Computed values

| Compound | Space group | System | Theory | Remark | Result | expt. |
|---|---|---|---|---|---|---|
| Zn$_{2}$HgS$_{3}$ | Imm2, orthorhombic | - | GGA-PBEsol | - | formation energy -0.60 eV/atom | - |
| Zn$_{2}$MgO$_{3}$ | I4/mmm, tetragonal | (001) biaxial strain, ε$_{∥}$ = +2.25%, ε$_{⊥}$ = 0 | DD-RSH-CAM | - | theoretical smallest direct gap 5.099 eV | Zn2MgO3 (alloy, P63mc): band gap = 3.99 eV (film, optical transmission) |
| PtTi$_{2}$ZrO | I4/mcm, tetragonal | - | PBEsol+DMFT | - | largest lasting moment of a d shell in the paramagnet 0.229 μB; largest instantaneous moment of a d shell 1.614 μB; mass enhancement of the quasiparticles 1.221 | - |
| Al$_{2}$SiTe | I$\bar{4}$2d, tetragonal | [001]–[100] shear strain: +1.5% | r²SCAN | - | energy relative to the unstrained cell 0.769 meV/atom; shear stress 0.622 GPa | - |
| Cu$_{2}$SiS$_{3}$ | Imm2, orthorhombic | - | HSE | - | theoretical smallest direct gap 1.231 eV; shear modulus (Hill average) 36.19 GPa; Young's modulus (Hill average) 94.25 GPa; Poisson's ratio (Hill average) 0.302; longitudinal speed of sound in a polycrystal 5.716 km/s; transverse speed of sound in a polycrystal 3.044 km/s | Cu2SiS3 (Cc): band gap = 2.56 eV (powder) |
| BaPdO3 | P63/mmc | - | HSE | - | theoretical smallest direct gap 3.468 eV | - |
| Ag3CuAl4 | P4/mmm | - | MS-B86bl | - | density of states within about 0.2 eV of the Fermi level 0.349 states/eV per atom | - |
| K2NaSb | F-43m | - | GGA-PBEsol | - | hole mass (harmonic mean over directions) 0.300 m_e; shear modulus (Hill average) 8.32 GPa; Young's modulus (Hill average) 21.48 GPa; elastic constant C11 24.04 GPa; elastic constant C12 13.58 GPa | - |
| Ga$_{3}$NO$_{3}$ | R$\bar{3}$m, rhombohedral | - | GGA-PBEsol | - | theoretical smallest direct gap 1.855 eV | - |
| Bi$_{2}$RaO$_{6}$ | P$\bar{3}$1m, trigonal | - | PET-MAD-S 1.6 (machine-learned potential) | - | elastic constant C44 38.33 GPa; Poisson's ratio (Hill average) 0.268; longitudinal speed of sound in a polycrystal 3.936 km/s; transverse speed of sound in a polycrystal 2.216 km/s; elastic Debye temperature 281.3 K | - |
| Mg$_{2}$Ca$_{6}$N | Fm$\bar{3}$m, cubic | - | LDA | - | lowest optical phonon at the zone centre (negative if imaginary) 48.83 cm⁻¹ | - |
| Cu2HgGeS2Se2 | Fmm2 | - | PET-OMAD-S (machine-learned potential) | without LO-TO splitting | highest zone-center phonon 327 cm-1 | - |
| geikielite (TiMgO$_{3}$) | R$\bar{3}$, rhombohedral | -3.6% axial strain along [1$\bar{1}$00] at fixed cross-section | r2SCAN+D3(BJ) | - | mean electronic relative permittivity 4.378; long-wavelength refractive index (mean over directions) 2.092 | unstrained TiMgO3 (geikielite (hexagonal), R-3): refractive index = 2.19 (mean index) |
| SrBa$_{5}$SSe$_{3}$Te$_{2}$ | Cm, monoclinic | - | r²SCAN | - | volume 37.5 Å³/atom | - |
| ZnCdMgO$_{3}$ | P3m1, trigonal | under 10 GPa | GGA-PBEsol | without LO-TO splitting | highest zone-center phonon 662 cm-1 | - |
| W$_{3}$Mo$_{5}$ | P4/mmm, tetragonal | - | r²SCAN | - | theoretical band gap 0.00 eV | - |
| In$_{3}$Sc$_{2}$YS$_{6}$ | C2/m, monoclinic | - | LDA | doubtful: it includes the strain energy of another functional's geometry | formation energy -1.43 eV/atom | - |
| AgInTe2 | I-42d | -2.4% biaxial strain in the (100) plane | MACE-MPA-0 (machine-learned potential) | without LO-TO splitting | highest zone-center phonon 157 cm-1 | unstrained AgInTe2 (I-42d): highest zone-centre phonon = 168 cm⁻¹ (far-infrared reflectivity) |
| NiLa$_{2}$Ba | R3m, rhombohedral | - | HSE | - | theoretical band gap 0.00 eV | - |
| Ca$_{2}$AsP$_{3}$N$_{8}$ | P1, triclinic | - | GGA-PBEsol | - | formation energy -0.71 eV/atom | - |
| Pb2SnSe3 | Immm | - | BEEF-vdW | - | volume 30.2 Å³/atom | - |
| Sb$_{2}$S$_{5}$ | Fdd2, orthorhombic | - | BLYP | - | volume 41.3 Å³/atom | - |
| La$_{2}$AsS | P4/mmm, tetragonal | - | r2SCAN+D3(BJ) | - | density of states within about 0.2 eV of the Fermi level 0.374 states/eV per atom; mean Fermi velocity 6.793 10⁵ m/s | - |
| Mg3ZnO4 | Cmmm | - | LDA | - | volume 9.2 Å³/atom | - |